{"formula": "In2Ga2PSbAs2", "sg": "Pm", "xc": "WC", "V/N [Å³/atom]": 26.6}
{"formula": "In6P5As", "sg": "Pmm2", "xc": "PET-OMAD-S (machine-learned potential)", "V/N [Å³/atom]": 25.9}
{"formula": "LiBaZnF6", "sg": "P312", "xc": "HSE", "V/N [Å³/atom]": 14.8}
{"formula": "Zr2SiAsTe2", "sg": "P-4m2", "xc": "r2SCAN+D3(BJ)", "V/N [Å³/atom]": 23.1}
{"formula": "BiSBr", "sg": "P21/m", "xc": "r2SCAN+D3(BJ)", "V/N [Å³/atom]": 30.4, "measured": "BiSBr (Pnma): volume = 26.00 Å³/atom (diffraction)"}
{"formula": "NaGaS2", "sg": "P-3m1", "xc": "vdW-DF-C09", "V/N [Å³/atom]": 18.8}
{"formula": "rhombohedral BaTiO3", "sg": "R3m", "case": "at 8 GPa", "xc": "LDA", "V/N [Å³/atom]": 11.8, "measured": "BaTiO3 (R3m) at ambient pressure: volume = 12.84 Å³/atom (diffraction)"}
{"formula": "Na2PbSnCl6", "sg": "R3", "xc": "PET-MAD-S 1.6 (machine-learned potential)", "V/N [Å³/atom]": 28.7}
{"formula": "chalcopyrite BeSiN2", "case": "-1% biaxial strain in the (110) plane", "xc": "mBEEF", "V/N [Å³/atom]": 8.1, "measured": "unstrained BeSiN2 (Pna21): volume = 8.36 Å³/atom (diffraction)"}
{"formula": "Ti2Mo2GeSi", "sg": "P4mm", "xc": "HISS", "V/N [Å³/atom]": 15.3}
{"formula": "BaPbTe2", "sg": "R-3m", "xc": "LDA", "V/N [Å³/atom]": 36.5}
{"formula": "ZnZr", "sg": "P-3m1", "xc": "GGA-PBEsol", "V/N [Å³/atom]": 18.9, "measured": "ZnZr (Pm-3m): volume = 18.56 Å³/atom (diffraction)"}
{"formula": "kesterite Cu2CdGeS4", "xc": "PBEsol+D3", "V/N [Å³/atom]": 19.0, "measured": "Cu2CdGeS4 (Pmn21): volume = 19.85 Å³/atom (diffraction)"}
{"formula": "LiAgS", "sg": "Cmme", "xc": "r²SCAN", "V/N [Å³/atom]": 19.0}
{"formula": "Co3Ag2Ru3", "sg": "P3m1", "xc": "GGA-PBEsol", "remark": "not the ground state", "V/N [Å³/atom]": 13.1}
{"formula": "NbPd6Sb", "sg": "P4/mmm", "xc": "r2SCAN+SOC", "V/N [Å³/atom]": 15.8}
{"formula": "HgZn2S3", "sg": "Cm", "xc": "r2SCAN+D4", "V/N [Å³/atom]": 21.3}
{"formula": "InAl2P2As", "sg": "I-4m2", "case": "-4.5% biaxial strain in the (110) plane", "xc": "r²SCAN", "V/N [Å³/atom]": 21.8}
{"formula": "Cu3AlNi2O6", "sg": "C2/m", "xc": "HSE03", "V/N [Å³/atom]": 10.2}
{"formula": "HfPt2Se5Te", "sg": "P3m1", "xc": "r2SCAN+D3(BJ)", "V/N [Å³/atom]": 23.6}
{"formula": "Mg2La2CuAgP4", "sg": "Cm", "xc": "r2SCAN+rVV10", "V/N [Å³/atom]": 21.2}
{"formula": "Ca2Pd3", "sg": "Immm", "xc": "PET-OMat-S (machine-learned potential)", "V/N [Å³/atom]": 21.6}
{"formula": "HfIrAuIn", "sg": "F-43m", "xc": "rSCAN", "V/N [Å³/atom]": 18.1}
{"formula": "InGa2P2As", "sg": "Cm", "xc": "r²SCAN", "V/N [Å³/atom]": 22.8}